First-principles data

According to r2SCAN, hexagonal CaYCuAs₂ (calcium yttrium copper arsenide) (P6₃mc, #186) has a mean atomic volume of 21.9 Å3/atom.
At the r2SCAN+rVV10 level, PdSnSe2 (C2/m) shows a mean atomic volume of 23.1 Å3/atom.
According to r2SCAN, gamma′-TaCo₃ (NM calculation) has a mean atomic volume of 11.7 Å3/atom. When TaCo3 (Pm-3m) is measured, the volume is 12.36 Å³/atom (diffraction).
According to optB86b-vdW, cubic Rb₂AgBiCl₆ (rubidium silver bismuth chloride) (Fm-3m, #225) has a mean atomic volume of 30.5 Å3/atom.
According to r2SCAN, MnGe2 (I4/mcm) has a mean atomic volume of 15.2 Å3/atom.
According to r2SCAN+rVV10, rhombohedral Sb₃AsTe₃ (R3m, #160) has a mean atomic volume of 30.3 Å3/atom.
At the r2SCAN level, Hf6Zr3N (Cmc21) shows a mean atomic volume of 20.8 Å3/atom.
According to r2SCAN+rVV10, BaRhSb2 (Cmcm) has a mean atomic volume of 27.0 Å3/atom.
According to r2SCANh, triclinic Ca₃₂Ti₇MoN₃₂ (calcium titanium molybdenum nitride) (P1, #1) has a mean atomic volume of 15.7 Å3/atom.
According to PBEsol, cubic intermetallic HfNi₄Au (F-43m, #216) has a mean atomic volume of 12.7 Å3/atom.
At the r2SCAN+U level, monoclinic Li₂NiMn(PO₄)₂ (P2₁/m, #11) shows a mean atomic volume of 10.3 Å3/atom.
At the rev-vdW-DF2 level, orthorhombic CdAlSbTe (Pmn2₁, #31) shows a mean atomic volume of 32.1 Å3/atom.
According to r2SCAN, triclinic Rb₂₄Pb₇SnF₄₈ (rubidium lead tin fluoride) (P-1, #2) has a mean atomic volume of 20.6 Å3/atom.
According to r2SCAN, NpCo2Si2 (I4/mmm) has a mean atomic volume of 14.7 Å3/atom.
According to r2SCAN, trigonal intermetallic NiCu₈ (P-3m1, #164) has a mean atomic volume of 11.3 Å3/atom.
At the r2SCAN level, MnCdSb (P4/nmm) shows a mean atomic volume of 22.1 Å3/atom.
According to r2SCAN, rhombohedral Bi₃AsSe₃ (R3m, #160) has a mean atomic volume of 29.7 Å3/atom.
At the PBEsol level, HfVGa (I4/mmm) shows a mean atomic volume of 16.3 Å3/atom.
At the r2SCAN+U level, α-vanadium(V) oxide (Pmmn, #59) shows a mean atomic volume of 12.8 Å3/atom. Experiment gives V2O5 (Pmmn) a volume of 12.80 Å³/atom (292 K, diffraction).
At the HSE06 level, monoclinic HfSnO₄ (hafnium tin oxide) (P2/c, #13) shows a mean atomic volume of 12.1 Å3/atom.
At the PBEsol level, rhombohedral Sr₇Nb₆O₂₁ (strontium niobium oxide) (R-3, #148) shows a mean atomic volume of 13.1 Å3/atom. Experimentally, it has a volume of 13.20 Å³/atom (diffraction).
At the r2SCAN level, orthorhombic Zr₂Cu₂Si₃ (zirconium copper silicide) (Cmcm, #63) shows a mean atomic volume of 15.2 Å3/atom.
At the r2SCAN level, RuB (P-6m2) shows a mean atomic volume of 10.1 Å3/atom.
According to r2SCAN+rVV10, tetragonal MgHf₃N₄ (magnesium hafnium nitride) (I4/mmm, #139) has a mean atomic volume of 11.2 Å3/atom.
At the r2SCAN+rVV10 level, hexagonal NaSrP (sodium strontium phosphide) (P-62m, #189) shows a mean atomic volume of 25.0 Å3/atom.
At the r2SCAN level, orthorhombic Rb₃(CO₃)₂ (Pnnm, #58) shows a mean atomic volume of 19.4 Å3/atom.
According to r2SCAN, tetragonal Ra₂Nb₅O₉ (radium niobium oxide) (P4/mmm, #123) has a mean atomic volume of 13.7 Å3/atom.
At the r2SCAN+rVV10 level, monoclinic Hf₂Cr₂C₃ (hafnium chromium carbide) (C2/m, #12) shows a mean atomic volume of 11.7 Å3/atom.
At the r2SCAN+rVV10 level, monoclinic RbCuZrTe₃ (rubidium copper zirconium telluride) (P2₁/m, #11) shows a mean atomic volume of 31.6 Å3/atom.
At the r2SCAN level, Ti3Re2Cd (P4/mmm) shows a mean atomic volume of 16.3 Å3/atom.
According to r2SCAN, orthorhombic La₄Ge₇ (lanthanum germanide) (C222₁, #20) has a mean atomic volume of 24.7 Å3/atom.
At the r2SCANh level, cubic Y₂₇SbN₂₆ (Fm-3m, #225) shows a mean atomic volume of 15.2 Å3/atom.